Calculated properties

When ZnFe2Se4 in Fd-3m is calculated with PBE (remark: not the ground state), the near-Fermi-level density of states (DOS, window half-width ≈ 0.4 eV) is 0.883 states/eV per atom, the degree of spin polarisation around E_F is -71.84 % and the maximum spin magnetic moment on a single atom is 0.988 μB.

Experimentally, Se0.5Te0.5 (alloy, P3121) has an optical gap of 0.75 eV (approximate, nominal composition, optical absorption). When TeSe in C2 is calculated with PBEsol (remark: doubtful: the gap is so narrow that the bands may be crossed or inverted), the calculated bandgap is 0.07 eV.

We ran PBE on NbW2Mo2Si10 in Fmmm (+0.8% biaxial strain in the (100) plane) and found that its near-Fermi-level density of states (DOS, window half-width ≈ 0.4 eV) is 0.215 states/eV per atom.

When HfSSe in R3m is calculated with rev-vdW-DF2, the volume is 23.4 A^3/atom.

When ZnSn3O4 in I4mm is calculated with r2SCAN+rVV10, the volume is 16.6 A^3/atom.

When Fe6TeSe5 in R3 is calculated with r²SCAN, the net magnetization is 0.00 Bohr magnetons per atom.

When LaLuAl2O6 in I-42m (at 6 GPa) is calculated with PBE, the ΔV/V is -2.908 %.

We ran LDA on ordered YSc1.5Al0.5N3 in P3m1 (+1.5% equibiaxial strain in (0001), other strain components zero) and found that its mean nearest-neighbor separation is 2.261 Å, its shortest center-to-vertex distance in the N coordination polyhedron is 2.169 Å and its distance from N to its farthest first-shell neighbor is 2.368 Å.

When MoNbS3Se in P-6m2 is calculated with SCAN (remark: doubtful: the average over energy may be far from the value at the Fermi level itself, and can even change the other way), the near-Fermi-level density of states (DOS, window half-width ≈ 0.4 eV) is 0.351 states/eV per atom.

When Hf3Ni2Si3 in Cmcm is calculated with PBE, the near-Fermi-level density of states (DOS, window half-width ≈ 0.4 eV) is 0.478 states/eV per atom.

We ran rVV10 on ordered PbGeSe1.5Te1.5 in Cm (under biaxial strain of -3% in the (001) plane) and found that its volume is 29.2 A^3/atom.

When ThMg2 in Fd-3m is calculated with AM05, the near-Fermi-level density of states (DOS, window half-width ≈ 0.2 eV) is 0.893 states/eV per atom.

When ordered Cs0.5Rb1.5Se3 in Cm (-4.5% equibiaxial strain in (001), other strain components zero) is calculated with LDA, the CBM effective mass is 0.54 m_e.

We ran GFN1-xTB (tight binding) on ordered Ga0.5Al0.5P in P3m1 and found that its volume is 21.9 A^3/atom.

Experimentally, unstrained Ba3SrTa2O9 (P-3m1) has a = 5.95, c = 7.47 Å (powder). We ran PBEsol on Ba3SrTa2O9 in P-3m1 (-0.8% biaxial strain in the (11-20) plane) and found that its lattice constant a is 5.882 Å, its cell length c is 7.560 Å, its crystallographic density D_x is 7.320 g/cm3, its mean nearest-neighbor separation is 2.162 Å, its shortest center-to-vertex distance in the Sr coordination polyhedron is 2.345 Å and its distance from Sr to its farthest first-shell neighbor is 2.364 Å.

We ran Stillinger-Weber (force field) on ordered Cd0.75Zn0.25S0.25Se0.75 in Pm (under biaxial strain of +0.8% in the (001) plane) and found that its volume is 25.9 A^3/atom.

We ran r²SCAN on ordered AlP0.6As0.4 in I-4m2 (under biaxial strain of -2.25% in the (110) plane) and found that its lattice constant a is 3.930 Å, its cell length c is 27.13 Å, its crystallographic density D_x is 2.996 g/cm3, its mean nearest-neighbor separation is 2.383 Å, its shortest center-to-vertex distance in the Al coordination polyhedron is 2.366 Å and its distance from Al to its farthest first-shell neighbor is 2.421 Å.

In experiments on Cu (Fm-3m), the bulk modulus is 137 GPa. We ran WC on Cu and found that its bulk modulus is 170 GPa.

When ordered Cd0.25Hg0.75Br2 in P-42m (+2% equibiaxial strain in (001), other strain components zero) is calculated with PBE0@PBE, the calculated bandgap is 3.36 eV.

When RhCo3Al10 in P6_3/mmc is calculated with PBE, the lattice constant a is 7.788 Å and the cell length c is 7.635 Å.

When ordered Zr0.5Hf0.5O2 in P-4m2 (uniaxial strain ∥ [110]: +1.2%) is calculated with PBE, the mean lateral strain ε_lat is -0.229 %.

We ran rev-vdW-DF2 on Cu3PbO4 in Cm and found that its calculated bandgap is 0.00 eV.

When AgNiPdSn in P3m1 is calculated with PBE, the E_form is 0.13 eV atom⁻¹.

When ordered Mg0.5Zn0.5O in C2/m is calculated with r²SCAN (remark: doubtful), the orientationally averaged effective hole mass (harmonic average) is 0.972 m_e.

We ran PBE on PdPt2 in Immm (in the unit cell of PdNi2) and found that its near-Fermi-level density of states (DOS, window half-width ≈ 0.2 eV) is 1.278 states/eV per atom and its average band velocity magnitude at E_F is 4.479 10⁵ m/s.

Experimentally, BiTeCl (P63mc) has a band gap of 0.77 eV (an absorption edge that doping may raise slightly, at 5 K, by infrared transmission, on thin flakes). We ran GW (G0W0@LDA) on BiTeCl in P6_3mc (under biaxial strain of +2% in the (0001) plane) and found that its calculated bandgap is 1.51 eV.

When a freestanding sheet of ReSSe is calculated with PBEsol, the net magnetization is 0.00 Bohr magnetons per atom.

We ran PBE on TiNb2MoCo8 in P-4m2 (under biaxial strain of -1% in the (100) plane) and found that its near-Fermi-level density of states (DOS, window half-width ≈ 0.4 eV) is 1.561 states/eV per atom, its degree of spin polarisation around E_F is -11.77 %, its maximum spin magnetic moment on a single atom is 0.539 μB, its E_strained − E_unstrained is 3.551 meV atom⁻¹ and its avg. in-plane stress (+ = tension) is -4.258 GPa.

When ordered Hg0.5Zn0.5Te in P3m1 is calculated with SevenNet-l3i5 (machine-learned potential) (remark: without LO-TO splitting), the highest Γ-point phonon frequency is 149 cm⁻¹.

When Al2SbBi in P-4m2 is calculated with LDA, the calculated bandgap is 0.60 eV.

We ran PBEsol on natisite-type Li2TiSiO5 (under biaxial strain of -0.75% in the (001) plane) and found that its orientationally averaged effective hole mass (harmonic average) is 1.511 m_e, its E_strained − E_unstrained is 0.835 meV atom⁻¹ and its avg. in-plane stress (+ = tension) is -1.605 GPa.

We ran MACE-MPA-0 (machine-learned potential) on NbMoCo4 in F-43m (+3% strain along the [111] axis, no transverse cell relaxation) and found that its E_strained − E_unstrained is 8.629 meV atom⁻¹ and its axial stress under uniaxial loading (tensile positive) is 6.745 GPa.